{"compound": "rutile TiO2", "space_group": "P42/mnm", "measured": "volume = 10.39 Å³/atom (diffraction)", "method": "PBE+D3(BJ)-ATM", "volume [Å³/atom]": 10.5}
{"compound": "B1 silver(I) bromide", "measured": "shear modulus = 8.8 GPa, Young's modulus = 25.3 GPa, C11 = 56 GPa (single crystal, 298 K), C12 = 33 GPa (single crystal, 293 K, ultrasonic), C44 = 7.2 GPa (single crystal, 293 K, ultrasonic)", "method": "PBE+D3", "shear modulus (Hill average) [GPa]": 9.41, "Young's modulus (Hill average) [GPa]": 26.33, "elastic constant C11 [GPa]": 66.66, "elastic constant C12 [GPa]": 32.16, "elastic constant C44 [GPa]": 6.11}
{"compound": "VSnS4", "space_group": "P2/m", "system": "+1.5% biaxial strain in the (100) plane", "method": "PBE+D3(BJ)", "remark": "not the ground state", "density of states within about 0.4 eV of the Fermi level [states/eV per atom]": 0.533, "largest spin moment on one atom [μB]": 0.808, "energy relative to the unstrained cell [meV/atom]": 4.078, "mean in-plane stress, positive in tension [GPa]": 2.122}
{"compound": "technetium mononitride", "space_group": "Pm-3m, cubic", "system": "at 3 GPa", "method": "MACE-MPA-0 (machine-learned potential)", "volume [Å³/atom]": 10.9}
{"compound": "VMo3Te2S6", "space_group": "Pm, monoclinic", "method": "rVV10", "density of states within about 0.4 eV of the Fermi level [states/eV per atom]": 0.425}
{"compound": "In4Al2P5Sb", "space_group": "Pm, monoclinic", "system": "-4.5% uniaxial strain along [001], other dimensions held", "method": "PBE+D3(BJ)", "hole mass (harmonic mean over directions) [m_e]": 0.212, "energy relative to the unstrained cell [meV/atom]": 20.36, "uniaxial stress, positive in tension [GPa]": -5.869}
{"compound": "TaSiCSn", "space_group": "Pmm2", "system": "-2.4% biaxial strain in the (001) plane, other dimensions held", "method": "PBEsol", "density of states within about 0.2 eV of the Fermi level [states/eV per atom]": 0.469, "mean Fermi velocity [10⁵ m/s]": 4.350, "mean in-plane stress, positive in tension [GPa]": -7.645}
{"compound": "Ti3TaCo12", "space_group": "R-3m, rhombohedral", "system": "+2.4% biaxial strain in the (0001) plane, other dimensions held", "method": "LDA", "density of states within about 0.4 eV of the Fermi level [states/eV per atom]": 1.281, "energy relative to the unstrained cell [meV/atom]": 22.32, "mean in-plane stress, positive in tension [GPa]": 14.10}